DFT results

compound	space group	case	experiment	functional	remark	result
Pb2Zn4S5Se	R3m	-	-	PET-MAD-S 1.6 (machine-learned potential)	-	lowest Γ-point phonon frequency excluding acoustic modes (imaginary reported as negative) -33.69 cm^-1
SnPbSeTe	Pmn2_1	-	-	SCAN+rVV10	-	calculated lowest direct bandgap 0.807 eV
WMoIrPt	Pmmm	-	-	HSE06 hybrid DFT	doubtful: it includes the strain energy of another functional's geometry	formation energy from the elements -0.3 eV per atom
BaC2N2S2	C2/c	-	-	r2SCAN meta-GGA	-	mean high-frequency relative permittivity 3.139; n_avg (long-wavelength limit, mean over directions) 1.772
rhombohedral Ca3SiO5	R3m	-	-	PET-OMAD-S+D3(BJ) (machine-learned potential)	without LO-TO splitting	highest Γ-point phonon frequency 958 cm^-1
ordered In0.75Al0.25As	Pm	-	-	DFT (PBEsol)	doubtful: the gap is so narrow that the bands may be crossed or inverted	calculated lowest direct bandgap 0.112 eV
SnO2	Cc	-	SnO2 (P42/mnm): volume 11.92 Å³/atom (diffraction)	MS-PBEl	-	V/N 23 Å^3/atom
chalcopyrite CuGaSe2	I-42d	-	-	DFT (PBEsol)	-	lowest Γ-point phonon frequency excluding acoustic modes (imaginary reported as negative) 63.24 cm^-1; average lattice thermal conductivity at 300 K 9.393 W m⁻¹ K⁻¹; 300 K lattice thermal conductivity (LTC) transverse to the c axis 9.371 W m⁻¹ K⁻¹; lattice thermal conductivity κL along c at 300 K 9.436 W m⁻¹ K⁻¹; mean κ_lat of the monoisotopic crystal at T = 300 K 9.505 W m⁻¹ K⁻¹
GaB2N2Sb	P3m1	-	-	HSE06 hybrid DFT	-	density of states within about 0.4 eV of the Fermi energy 0.122 states/eV per atom
CsKLi2Te2	P-3m1	-	-	PET-OMAD-S+D3(BJ) (machine-learned potential)	-	formation energy from the elements -1.0 eV per atom
GeTe3	P4/mmm	-	-	DFT-LDA	-	V/N 29 Å^3/atom
MgCN2	R-3m	+2.25% shear deformation between [11-20] and [1-100]	-	QSGW	-	calculated band gap Eg 7.1 eV
LiNbRhIn	F-43m	-	-	PET-MAD-S 1.6+D3(BJ) (machine-learned potential)	-	G_VRH 60.08 GPa; Young's modulus (Voigt–Reuss–Hill average) 158.6 GPa; second-order elastic constant C11 196.3 GPa; second-order elastic constant C12 121.8 GPa; second-order elastic constant C44 82.82 GPa; Poisson's ratio νH in the Hill approximation 0.320
NbPt2	Fd-3m	with the lattice vectors of NbCo2	-	SG4	-	lowest Γ-point phonon frequency excluding acoustic modes (imaginary reported as negative) -98.85 cm^-1
K2GeBr4	C2/m	biaxially strained by +1% in the (001) plane	-	r2SCAN meta-GGA	without LO-TO splitting	highest Γ-point phonon frequency 145 cm^-1
Cs2Co4Se3S	Amm2	-	-	SevenNet-l3i5 (machine-learned potential)	without LO-TO splitting	highest Γ-point phonon frequency 297 cm^-1